DFT results

## alpha-tungsten diphosphide, (010) surface, t_film = 9.4 Å
GGA-PBEsol results
calculated VBM–CBM gap: 0.00 eV
experiment: bulk WP2 (Cmc21): band gap = 0 eV (a metal, no gap)